Computed values

We ran PET-MAD-S 1.6 (machine-learned potential) on cubic MgZn3S4 (space group P-43m) (ε_biax = -1% in the (111) plane) and found that its volume is 20.1 Å³ per atom. We ran DFT (PBE) on Nb4TaC2N3 (space group P-6m2) and found that its density of states within about 0.2 eV of the Fermi level is 0.448 states/eV per atom. When cubic CuRh2O4 is calculated with DFT (PBE), the magnetic moment is 0.00 μB per atom. When ScTaVCo (space group P4mm) (on the lattice of ScTaMnCo) is calculated with DFT (PBE), the mean distance to the nearest neighbour is 2.640 Å and the mean distance from the V site to its 14 nearest neighbours is 2.880 Å. We ran GW (G0W0@LDA) on 2H-SnS2 (uniaxial strain ∥ [1-100]: -3.6%) and found that its calculated smallest direct gap is 2.708 eV. Experiment gives unstrained SnS2 (CdI2 type (C6), P-3m1) a smallest direct gap of 2.88 eV (direct transition, optical absorption). When tetragonal SiGe3 (space group P-4m2) (under biaxial strain of -3% in the (001) plane, other dimensions fixed) is calculated with DFT (PBEsol), the energy relative to the unstrained cell is 23.50 meV/atom and the mean in-plane stress, positive in tension is -6.105 GPa. When Bi2Ga2Al2Se9 (space group Pbam) is calculated with DFT (PBE), the electron effective mass is 0.15 electron masses. When CoAgAl5 (space group Cm) is calculated with DFT (PBEsol), the volume is 14.9 Å³ per atom. When trigonal Se (space group P3121) (ε_biax = -3% in the (0001) plane) is calculated with r2SCAN+rVV10, the electron effective mass is 0.16 electron masses. We ran DFT (PBE) on tetragonal Y2InSn5 (space group I4/mmm) and found that its elastic constant C33 is 74.54 GPa, its elastic constant C44 is 29.89 GPa, its Poisson's ratio (Hill average) is 0.349, its longitudinal speed of sound in a polycrystal is 3.434 km/s, its transverse speed of sound in a polycrystal is 1.654 km/s and its elastic Debye temperature is 186.5 K. We ran DFT (PBE) on monoclinic Al2Ga2P3As (space group Pm) (uniaxial strain ∥ [100]: +1.6%) and found that its electron effective mass is 0.26 electron masses. When orthorhombic SnSb (space group Pmna) is calculated with DFT (PBEsol), the volume is 27.6 Å³ per atom. Measurements on SnSb (Fm-3m) find a volume of 28.79 Å³/atom (diffraction). When MgCd2HgTe4 (space group Cm) is calculated with DFT (PBE), the volume is 35.9 Å³ per atom. We ran PET-MAD-S 1.6 (machine-learned potential) on orthorhombic In2GaBi3 (space group Imm2) and found that its shear modulus (Hill average) is 19.11 GPa, its Young's modulus (Hill average) is 48.52 GPa, its Poisson's ratio (Hill average) is 0.270, its longitudinal speed of sound in a polycrystal is 2.925 km/s, its transverse speed of sound in a polycrystal is 1.643 km/s and its elastic Debye temperature is 164.5 K. We ran MEAM (force field) on hexagonal Ti3Al (space group P63/mmc) (remark: without LO-TO splitting) and found that its highest zone-center phonon is 363 cm⁻¹. When TaWAl6 (space group P-6m2) is calculated with PET-OMat-S (machine-learned potential), the elastic constant C11 is -15.60 GPa, the elastic constant C12 is 423.9 GPa, the elastic constant C13 is 79.10 GPa, the elastic constant C33 is 219.7 GPa and the elastic constant C44 is 36.25 GPa.